Calculations on CdGaBiTe2Se2 [C2] with PBEsol (remark: doubtful) yield a lattice constant b of 8.616 Å. Calculations on BaSrTiSeS3 [P2_1] with HSE06 (remark: doubtful: two programs disagree under PBEsol) yield a lattice constant b of 6.945 Å. With r²SCAN, we obtain for PbCdO2 [Pnma] (at 8 GPa) a lattice constant b of 3.553 Å, a lattice constant c of 11.70 Å, a density of 9.789 g/cm³, a mean distance to the nearest neighbour of 2.229 Å and a mean distance from the Cd site to its 5 nearest neighbours of 2.246 Å. Calculations on CsAlSe3 [Cc] (+0.8% biaxial strain in the (001) plane) with HSE06 yield a lattice constant b of 13.45 Å, a density of 3.723 g/cm³ and a mean distance to the nearest neighbour of 2.646 Å. Calculations on CuAgGa2Br8 [C2] (at 3 GPa) with r²SCAN (remark: doubtful: two programs disagree under PBEsol) yield a lattice constant b of 10.59 Å. Calculations on Te2O3F2 [P-1] with r²SCAN+D3(BJ) yield a lattice constant b of 6.243 Å, a lattice constant c of 6.848 Å, a density of 5.628 g/cm³, a mean distance to the nearest neighbour of 1.917 Å, a shortest distance from O to its first shell of neighbours of 1.886 Å and a longest distance from O to its first shell of neighbours of 2.133 Å. Experiment gives it a = 5.153, b = 6.257, c = 6.888 Å (single crystal, single-crystal X-ray diffraction, on the paper's own axes). Calculations on NiO2F2 [P-1] (+2.4% [010] uniaxial strain) with r²SCAN+rVV10 yield a lattice constant b of 5.001 Å, a lattice constant c of 5.274 Å, a density of 3.928 g/cm³, a mean distance to the nearest neighbour of 1.606 Å, a shortest distance from F to its first shell of neighbours of 1.825 Å and a longest distance from F to its first shell of neighbours of 1.955 Å. Calculations on N [Cmcm] (+3% [010] uniaxial strain) with HSE06+D3 yield a lattice constant b of 6.349 Å, a lattice constant c of 5.871 Å, a density of 1.079 g/cm³, a mean distance to the nearest neighbour of 1.102 Å, a shortest distance from N to its first shell of neighbours of 1.102 Å and a longest distance from N to its first shell of neighbours of 1.102 Å. When unstrained N (solid) is measured, the density is 1.03 g/cm³ (frozen solid). With PBEsol, we obtain for Na3LiH4S4 [P1] (remark: doubtful) a lattice constant b of 5.852 Å and a lattice constant c of 7.924 Å. Calculations on BTe [Fmm2] with r²SCAN+D3(BJ) (remark: doubtful) yield a lattice constant b of 15.51 Å. With r²SCAN, we obtain for ZnC4H4O4 [C2] (remark: doubtful: two programs disagree under PBEsol) a lattice constant b of 6.128 Å. With r²SCAN, we obtain for In4SnO8 [C2/m] (-2.4% [001] uniaxial strain) a lattice constant b of 3.351 Å, a lattice constant c of 10.10 Å, a density of 6.261 g/cm³, a mean distance to the nearest neighbour of 2.048 Å, a shortest distance from Sn to its first shell of neighbours of 2.006 Å and a longest distance from Sn to its first shell of neighbours of 2.127 Å. Calculations on LiC2N2Br [C2/m] with PBEsol (remark: doubtful) yield a lattice constant b of 3.967 Å and a β of the conventional cell of 92.12 °. Calculations on PdTeO4 [C2/c] with PBEsol (remark: doubtful) yield a lattice constant b of 6.997 Å and a mean distance from the Te site to its 4 nearest neighbours of 1.945 Å. Calculations on Rb2TiF4Cl2 [C2/m] with r²SCAN yield a lattice constant b of 6.170 Å, a lattice constant c of 5.117 Å, a density of 3.183 g/cm³, a mean distance to the nearest neighbour of 2.215 Å and a β of the conventional cell of 93.03 °. With r²SCAN, we obtain for Sr2Fe3O5 [Cmmm] (remark: doubtful: two programs disagree under PBEsol) a lattice constant b of 19.70 Å. With PBEsol, we obtain for ZnV2O6 [C2] (-0.75% isotropic strain within the (100) plane) a lattice constant b of 3.579 Å, a mean distance to the nearest neighbour of 1.731 Å and a shortest distance from O to its first shell of neighbours of 1.653 Å. With r²SCAN+D3(BJ), we obtain for VNO2F6 [Cmmm] (at 1 GPa) (remark: doubtful) a lattice constant b of 6.553 Å, a shortest distance from N to its first shell of neighbours of 1.114 Å, a longest distance from N to its first shell of neighbours of 1.114 Å and a change in volume of -4.512 %. Calculations on AgC2S2O6F6 [P-1] with r²SCAN+D3(BJ) (remark: doubtful: two programs disagree under rVV10) yield a lattice constant b of 5.040 Å. Experimentally, AgC2S2O6F6 (P-1) has a = 4.912, b = 5.114, c = 11.033 Å (on the paper's own axes). Calculations on VF2Cl2 [P2/c] with r²SCAN+D3(BJ) (remark: doubtful: two programs disagree under rVV10) yield a lattice constant b of 7.598 Å, a shortest distance from F to its first shell of neighbours of 1.816 Å and a longest distance from F to its first shell of neighbours of 1.816 Å. With r²SCAN+D3(BJ), we obtain for TeO2 [Pmc2_1] (remark: doubtful) a lattice constant b of 4.399 Å. Calculations on PNO2F6 [C2/m] (at 3 GPa) with HSE06+D3 yield a lattice constant b of 5.490 Å, a lattice constant c of 4.741 Å, a density of 2.912 g/cm³ and a mean distance to the nearest neighbour of 1.462 Å. Calculations on Li2SiS3 [Cc] with r²SCAN (remark: doubtful: two programs disagree under PBEsol) yield a lattice constant b of 11.89 Å.